First-principles data

When CdCl2 (R-3m) is measured, the band gap is 6.4 eV (single crystal, near-normal-incidence reflectance).
Q: What does DFT (PBE) give for cadmium chloride (P-4m2, No. 115)?
A: The calculated lowest direct band-gap energy E_dir is 2.980 eV.

Task: estimate the SCAN result for Ba₂ZrTiO₆ (P4mm, No. 99).
Answer: calculated lowest direct band-gap energy E_dir 2.878 eV

Task: estimate the DFT (r2SCAN) result for CuMnMo₂O₈ (P-1, No. 2).
Answer: net spin moment 0.33 Bohr magnetons per atom

Q: What does PBE+U give for LiAgCo2O4 (P63/mmc)?
A: The volume per atom is 10.6 Å³ per atom.